DFT results

Calculations on Ge2Si (space group P3m1) with PET-OMat-S (machine-learned potential) yield a volume of 23 Å^3/atom. With HSE06@PBE, we obtain for Ge2HfSiN4O2 (space group P1) (-1% uniaxial strain along [010]) a theoretical minimum direct energy gap of 4.328 eV. With PBEsol, we obtain for Al12As9SbP2 (space group Pm) (+2.4% biaxial strain in the (010) plane, other dimensions held) a directionally averaged hole effective mass (harmonic mean) of 0.223 m_0. With SevenNet-0 (machine-learned potential), we obtain for VW2TaO8 (space group Cmm2) (remark: doubtful: it relaxed to a cell whose proportions differ from the given one's by over 8%) a lowest Γ-point phonon frequency excluding acoustic modes (imaginary reported as negative) of 83.57 1/cm. Calculations on AlGaN2 (space group P3m1) with HSEsol yield a theoretical minimum direct energy gap of 3.969 eV. With r2SCAN, we obtain for MgZn4O5 (space group P3m1) (P3m1 order with 20% unlike pairs) a formation energy of -1.9 eV/atom. Calculations on 4H-zinc sulfide (space group P63mc) (+1.6% biaxial strain in the (0001) plane) with Stillinger-Weber (force field) yield a volume of 20 Å^3/atom. Experimentally, unstrained ZnS (4-layer polytype, P63mc) has a volume of 19.81 Å³/atom (diffraction). Calculations on cubic strontium hafnate with LDA (remark: doubtful: it includes the strain energy of another functional's geometry) yield a formation energy of -3.7 eV/atom. Experimentally, SrHfO3 (monoclinic) has a formation enthalpy of -1783.6 kJ/mol (298 K). Calculations on Mo4S5Se3 (space group Cm) (-2.4% biaxial strain in the (100) plane) with GFN1-xTB (tight binding) (remark: doubtful: it relaxed to a cell whose proportions differ from the given one's by over 8%) yield an electron band mass of 1.03 m_0. Calculations on EuAl2Si2 (space group P-3m1) with WC yield a maximum local spin moment of 6.670 μB. Calculations on Zn2GeO3 (space group P3m1) with rev-vdW-DF2 yield an electron band mass of 0.28 m_0. With PBEsol, we obtain for ZnSnO3 (zinc metastannate) (space group R32) (at 15 GPa) a lattice constant a of 5.172 Å, a c of 13.74 Å, a theoretical density of 7.264 g/cm3, an average nearest-neighbor distance of 1.987 Å, a d_min(Sn–first shell) of 2.002 Å and a distance from Sn to its farthest first-shell neighbor of 2.107 Å. Calculations on Hf2CN (space group C2/m) (-3% uniaxial strain along [100]) with PBEsol yield a distance from C to its farthest first-shell neighbor of 2.296 Å and an average transverse strain of 0.734 %. Calculations on In6P3As2Sb (space group P-4m2) (+4.5% shear strain between [100] and [001]) with r2SCAN0 yield a theoretical minimum direct energy gap of 1.468 eV. Calculations on CuAlO2 (copper aluminum oxide) (space group P4mm) with RPBE+U yield a volume of 11 Å^3/atom. Measurements on CuAlO2 (R-3m) find a volume of 10.04 Å³/atom (diffraction). With PBE, we obtain for FeInAsS (space group P4/nmm) a DOS within ~0.2 eV of E_F of 0.675 states/eV per atom, a spin polarisation near the Fermi level of -62.03 % and a maximum local spin moment of 2.877 μB.